Calculated properties

| Compound | Space group | Case | Theory | Mean atomic volume [Å³/atom] | measured |
|---|---|---|---|---|---|
| ordered Li2Mg0.5Zn0.5Si0.5Ge0.5O4 | Pm | P = 4.5 GPa | r²SCAN+D3(BJ) | 9.8 | - |
| nickel | Fm-3m | AFM, alternating (001) planes | PBEsol | 10.3 | Ni (Fm-3m): volume = 10.94 Å³/atom (293 K, diffraction) |
| CHfSiO6 | P1 | +2% biaxial strain in the (100) plane | PBEsol | 12.1 | - |
| WMo6CrN8 | Pm | - | PET-OMat-S (machine-learned potential) | 9.9 | - |